Computed values

Task: estimate the SevenNet-0 (machine-learned potential) result for a neutral vacancy on the carbon sublattice (site 5 of 5) in SnSi₄C₅ (R3m) (40-atom cell, μi = μi(pure element)).
Answer: defect formation enthalpy ΔHf 2.10 eV

Q: What does GGA-PBE give for the (11-20) surface of Sn2GePb (P3m1) (6.9 Å film)?
A: The D(E) averaged from about 0.2 eV below to about 0.2 eV above EF is 0.351 states/eV per atom.

Task: estimate the GGA-PBE result for a tellurium-on-bismuth substitution (next to 2 Li and 9 Na) in Na₃Li₃Bi₂ (P6̄m2) (1 out of 6).
Answer: cell parameter a 5.157 Å, c-axis length 9.413 Å, mean dopant–neighbour distance over the 11 closest atoms 3.290 Å and relative variation of the volume per atom 0.912 %

Task: estimate the PBE0@PBE result for a nanosheet of Ga₆SeS₅ (Cm) (1 layer thick) (remark: doubtful).
Answer: ionisation energy 7.09 eV

Task: estimate the rev-vdW-DF2 result for neutral palladium on the lithium site in Li₂PdH₄ (I4/mmm) (28-atom supercell) (remark: doubtful).
Answer: total magnetic moment per cell 0.000 μB and largest single-site spin moment (m_max) 0.000 μB

Task: estimate the HSE06@PBE result for HgZn₇SeS₇ (Pm).
Answer: calculated energy band gap 2.25 eV

Q: What does GGA-PBEsol give for a (100)-oriented surface of rutile-type iridium oxide (11.2 Å thick film)?
A: The D(E) averaged from about 0.2 eV below to about 0.2 eV above EF is 0.794 states/eV per atom.

Q: What does r²SCAN give for a thin (001)-oriented layer of CoAl₆ (ca. 13 Å thick, outermost aluminum exchanged for gallium)?
A: The work function φ is 4.22 eV.

Task: estimate the PBE+D4 result for As substituting for S in Ga2SeS (P63mc) (under -1.5% of biaxial strain in the (0001) plane, 1 in 8) (remark: doubtful: the moment doesn't fit the electron count, so bands are partly filled on this k-mesh).
Answer: total magnetic moment per cell 0.556 μB and largest single-site spin moment (m_max) 0.132 μB

Task: estimate the r2SCAN0 result for the (11-20) surface of In2GaAl2P5 (R3m) (8.0 Å film).
Answer: calculated Eg^dir 3.205 eV

Task: estimate the rigid-ion Morse (force field) result for Ba₂ZrTiO₆ (P4mm) (remark: doubtful).
Answer: volume 13.8 Å³/atom

Task: estimate the RPBE+D3 result for neutral gallium on the phosphorus site (site 3 of 4) in InGa₃P₄ (R3m) (32-atom cell, μi = μi(pure element)) (remark: doubtful: it includes the strain energy of another functional's geometry).
Answer: defect formation enthalpy ΔHf 2.37 eV

Task: estimate the SevenNet-l3i5 (machine-learned potential) result for the (010) surface of Al2B2As3Sb (Cm) (9.3 Å film).
Answer: E_surf 0.54 J/m^2

Task: estimate the GGA-PBE result for a (001) film of Na2CuInP2 (about 7 Å thick, with Hg for the outermost Na).
Answer: D(E) averaged from about 0.2 eV below to about 0.2 eV above EF 0.515 states/eV per atom

Task: estimate the HSE06@PBE result for a (010)-oriented surface of monoclinic hafnium oxide (5.2 Å thick film).
Answer: calculated Eg^dir 3.460 eV
Experiment gives bulk HfO2 (monoclinic, P21/c) a smallest direct gap of 5.61 eV (powder, 300 K, diffuse reflectance).

Q: What does GGA-PBE give for a boron-on-carbon substitution in Si₂CGe (Pmn2₁) (dopant: B, 12.5%)?
A: The D(E) averaged from about 0.4 eV below to about 0.4 eV above EF is 0.095 states/eV per atom.